Simulation summary

HSE12s predicts that orthorhombic ZrTi2MoZn2 in Cmmm (ε_[001] = +1.5%, uniaxial) has a calculated electronic band gap of 0.0 eV.
r2SCAN+D3(BJ) predicts that triclinic C8H6O4 in P-1 (under 4 GPa) has a volume per atom of 8 A^3/atom. In experiments on C8H6O4 (P-1) at ambient pressure, the volume is 9.85 Å³/atom (298 K, diffraction).
v2-sregTM gives tetragonal Sr2ZnF6 in I4/mmm an effective mass of electrons of 0.54 m0.
AM05 gives cubic ordered Ge0.5Si2.5N4 in F-43m a directional harmonic mean hole mass ⟨1/mh*⟩⁻¹ of 0.760 m0.
MACE-MPA-0 (machine-learned potential) predicts that tetragonal HfPd2In in P4/mmm ((001) in-plane biaxial strain of +1.6%) has a lowest optical-branch frequency at the BZ center (negative for an imaginary mode) of 70.72 1/cm.
PET-OMat-S (machine-learned potential) predicts that MgGa6Al in P4/mmm (at 10 GPa) has a volume per atom of 16 A^3/atom.
PBEsol gives orthorhombic Ag2Cu4Pt in Imm2 (ε_[100] = +1.2%, uniaxial) a volume per atom of 14 A^3/atom.
N12 gives rhombohedral Lu4Sb2BiAs in R-3m (ordering with R-3m symmetry, 40% of pairs unlike) a DOS within ~0.4 eV of EF of 0.191 states/eV per atom.
r2SCAN predicts that orthorhombic CuC2N3 in Pnma ((001) in-plane biaxial strain of +2%) has a lattice parameter a of 15.67 Å, a lattice constant b of 3.548 Å, a unit-cell parameter c of 5.981 Å, a theoretical density of 2.589 g/cc, a ⟨dNN⟩ of 1.297 Å and a minimum first-shell coordination distance d_min of Cu of 1.808 Å.
HSE06+D3 gives C6H10N2O4 in Ibam (at 6 GPa) a calculated electronic band gap of 2.2 eV.
PET-OMAD-S (machine-learned potential) predicts that Rb2CdSnTe4 in I-42m (remark: without LO-TO splitting) has a highest phonon wavenumber at q = 0 (without LO–TO splitting) of 188 1/cm.
PBEsol gives tetragonal VSn4 in I-42m (ε_[100] = +1%, uniaxial) a volume per atom of 24 A^3/atom.
SevenNet-0 (machine-learned potential) predicts that NaAg3HfTe4 in P-43m (+0.8% uniaxial strain along [001]) has a volume per atom of 33 A^3/atom.
rev-vdW-DF2 gives trigonal HfTi2S2Se4 in P3m1 (remark: without LO-TO splitting) a highest phonon wavenumber at q = 0 (without LO–TO splitting) of 330 1/cm.
BEEF-vdW predicts that monoclinic MnRhCl6 in C2 (++− spin pattern) has a calculated electronic band gap of 0.2 eV.
HSE06 predicts that orthorhombic ordered PbS0.25Se0.25Te0.5 in Imma (+1.5% shear, axes [010] and [001]) has a calculated electronic band gap of 0.9 eV.
r2SCAN gives NiAs-type ScTe a DOS within ~0.2 eV of EF of 0.777 states/eV per atom.
PET-MAD-S 1.6+D3(BJ) (machine-learned potential) gives cubic ScGaBr6 in Fm-3m a volume per atom of 34 A^3/atom.
PBEsol+SOC gives cubic PuSb in Fm-3m ((001) in-plane biaxial strain of +1.5%) a DOS within ~0.2 eV of EF of 3.518 states/eV per atom, a maximum local spin moment of 4.644 Bohr magnetons and a magnitude of the largest atomic orbital magnetic moment of 3.020 Bohr magnetons. As measured, unstrained PuSb (Fm-3m) has an ordered moment of 0.75 μB (single crystal, for Pu, neutron diffraction).
HSE06 gives Pd3AgCu2Au2 in R3m a calculated electronic band gap of 0.0 eV.
r2SCAN gives tetragonal ZrPd5Ga in P4/mmm (ε_[001] = -2%, uniaxial) an average strain perpendicular to the loading direction of 0.758 %.
r2SCAN+rVV10 predicts that Fe2ClI5 in Amm2 has a magnetization M of 1.0 Bohr magnetons per atom.
r2SCAN gives tetragonal Li8In in I4/mmm an E_f of -0.1 eV/atom.
HSE06 gives Y2TaNbSn2 in P-4m2 a calculated electronic band gap of 0.0 eV.